cubic SRO (space group Pm3̄m, No. 221) by hybrid DFT (HSE06) → largest spin moment on one atom 1.244 μB; vs experiment: SrRuO3 (Pnma): ordered moment 1.4 μB (for Ru, at a low temperature, by neutron diffraction, on a powder)
Fe1 Ge1 K2 Te4 (space group I4̄2m, No. 121) by DFT (r2SCAN) → largest spin moment on one atom 3.512 μB
Se3 Te1 V1 W1 (space group P3m1, No. 156) by r2SCAN+D3(BJ) → largest spin moment on one atom 1.055 μB
Cr1 Cu2 In1 O4 (space group C2/m, No. 12) by hybrid DFT (HSE06) (remark: not the ground state) → largest spin moment on one atom 2.904 μB
Cl4 Ga1 Mo1 O1 (space group C2, No. 5) by DFT (r2SCAN) → largest spin moment on one atom 0.457 μB
Mn2 Se4 Sn1 (space group Cmmm, No. 65), at the lattice parameters of Mn₂SnS₄ by hybrid DFT (HSE06) → largest spin moment on one atom 4.439 μB
Ag1 Cu1 F6 (space group P312, No. 149), under +3.6% shear between [112̄0] and [11̄00] by PBEsol+SOC (remark: doubtful: a missing or small moment may come from starting with too little spin, or none) → largest spin moment on one atom 0.000 μB
Ce1 H1 Se1 (space group P6₃/mmc, No. 194) by hybrid DFT (HSE06) → largest spin moment on one atom 0.971 μB